Computed values

formula & symmetry & system & functional & remark & result & observed \\
\hline
ordered Sn$_{0.2}$Ge$_{0.8}$ & R3m & - & r2SCAN & without LO-TO splitting & highest-frequency Γ mode without LO–TO splitting 282 cm-1 & - \\
Zn3AsBr2Cl & Pm & - & r2SCAN & - & cell volume per atom 27.2 Å3/atom & - \\
3R-WS$_2$ & - & +4.5% shear, axes [11$\bar{2}$0] and [0001] & MACE-MPA-0+D3(BJ) (machine-learned potential) & - & E$_{strained}$ − E$_{unstrained}$ 1.348 meV atom⁻¹; shear component of the stress tensor 0.657 GPa & - \\
Mg2Pb2SnS5 & R3m & at 2 GPa & LDA & - & cell volume per atom 21.2 Å3/atom & - \\
Na3SH & Pm-3m & - & LDA & - & frequency of the lowest Γ-point optical mode (negative values denote imaginary frequencies) 105.5 cm-1 & - \\
FeCu4S4 & I-42m & +2% uniaxial strain along [001] & LDA & - & electronic density of states near the Fermi level (within about 0.2 eV) 0.398 states/eV per atom; spin polarization near the Fermi level 71.39 %; maximum local spin moment 2.872 μB & - \\
Sc2Se3 & Pnma & +3% biaxial strain in the (001) plane & HSE06 & - & frequency of the lowest Γ-point optical mode (negative values denote imaginary frequencies) 51.48 cm-1 & - \\
TiRu$_2$MoN$_4$ & P3m1 & - & PBEsol & - & cell volume per atom 9.8 Å3/atom & - \\
VNi$_2$Zn & P4/mmm & - & HSE06 & - & compression modulus 188 GPa & - \\
Sr4Ta2O9 & P63/m & on the lattice of Ca4Ta2O9 & PBEsol & - & computed bandgap energy 4.42 eV & unstrained Sr4Ta2O9 (cubic): band gap 4.81 eV (powder) \\
Sc$_3$Al$_3$PNO$_6$ & Cm & - & EV93 & - & electron effective mass 1.07 m0 & - \\
BaTi2N3 & Immm & on the lattice of CaTi2N3 & r2SCAN & - & electronic density of states near the Fermi level (within about 0.2 eV) 0.276 states/eV per atom; direction-averaged Drude plasma frequency 3.236 eV; direction-averaged ρλ 20.38 10⁻¹⁶ Ω m² & - \\
Ba$_2$ScAsO$_6$ & Fm$\bar{3}$m & - & r2SCAN & doubtful: two programs disagree under PBEsol & orientation-averaged phonon thermal conductivity at 300 K 10.07 W m-1 K-1; isotopically pure lattice thermal conductivity κ$_{pure}$ at 300 K, averaged over x, y and z 10.12 W m-1 K-1 & - \\
Mg$_6$Al$_2$N & Fm$\bar{3}$m & - & PET-OMAD-S (machine-learned potential) & - & compression modulus 53 GPa & - \\
HgZn$_2$Te$_3$ & P3m1 & - & r2SCAN & without LO-TO splitting & highest-frequency Γ mode without LO–TO splitting 184 cm-1 & - \\
B$_3$AlN$_3$As & Pm & - & SCAN & - & electronic density of states near the Fermi level (within about 0.4 eV) 0.135 states/eV per atom & - \\
Hf$_3$TaCN$_3$ & Pm$\bar{3}$m & - & PBEsol & - & electronic density of states near the Fermi level (within about 0.2 eV) 0.295 states/eV per atom & - \\
Ba4SrAu2S2O6 & C2/m & - & r2SCAN & - & mean electronic dielectric constant ε$_∞$ 4.641; orientationally averaged refractive index in the long-wavelength limit 2.154 & - \\
ordered ZnSe$_{0.75}$S$_{0.25}$ & P$\bar{4}$3m & - & PBEsol & - & Γ-point frequency of the computational cell's topmost phonon branch 286.8 cm-1; ΔH$_{mix}$ relative to ZnS (F$\bar{4}$3m) and ZnSe (F$\bar{4}$3m) 7.294 meV atom⁻¹ & - \\
LaLu$_3$Ag$_4$O$_4$ & I4mm & - & rev-vdW-DF2 & doubtful: it includes the strain energy of another functional's geometry & enthalpy of formation -2.10 eV/atom & - \\
Y$_3$Au$_2$Ge & P4/mmm & - & rev-vdW-DF2 & - & electronic density of states near the Fermi level (within about 0.2 eV) 0.701 states/eV per atom & - \\
AuAgIn3Sn & Pmm2 & - & PET-MAD-S 1.6 (machine-learned potential) & without LO-TO splitting & highest-frequency Γ mode without LO–TO splitting 142 cm-1 & - \\
Ba$_2$RuZnO$_6$ & Fm$\bar{3}$m & - & CHGNet 0.3.0 (machine-learned potential) & not the ground state; without LO-TO splitting & highest-frequency Γ mode without LO–TO splitting 659 cm-1 & - \\
Y$_2$ZrP$_3$ & I4/mmm & ε$_{biax}$ = -1% in the (001) plane & PET-OMat-S (machine-learned potential) & without LO-TO splitting & highest-frequency Γ mode without LO–TO splitting 320 cm-1 & - \\
KNa$_2$TlBr$_4$ & P2/m & - & PBEsol+D3(BJ) & - & computed bandgap energy 3.30 eV & - \\
ordered CaSn$_{0.5}$Ge$_{0.5}$As$_2$ & I$\bar{4}$ & - & TM & doubtful: it relaxed to a cell whose proportions differ from the given one's by over 8% & enthalpy of formation -0.50 eV/atom & - \\
KCuTe & Cmcm & - & PBEsol & - & cell volume per atom 40.1 Å3/atom & KCuTe (P63/mmc): volume 28.57 Å³/atom (diffraction) \\
VSn$_2$S$_6$ & R$\bar{3}$ & at the lattice parameters of ZrSn$_2$S$_6$ & r2SCAN+D3(BJ) & without LO-TO splitting & highest-frequency Γ mode without LO–TO splitting 308 cm-1 & - \\
YIrCoSi$_2$ & I$\bar{4}$m2 & - & PBEsol & - & compression modulus 173 GPa & - \\
h-BN & - & - & rVV10 & - & enthalpy of formation -1.32 eV/atom & formation enthalpy -254.4 kJ/mol (hexagonal, 298 K) \\
ordered PbCdS$_{1.5}$Te$_{0.5}$ & Cm & uniaxial [010] strain of +1.6%, laterally clamped & PBEsol & doubtful: this method may have relaxed the cell to another structure than the given one; without LO-TO splitting & highest-frequency Γ mode without LO–TO splitting 224 cm-1 & - \\
SnCO$_2$Cl & C2/m & - & r2SCAN+rVV10 & - & cell volume per atom 17.0 Å3/atom & - \\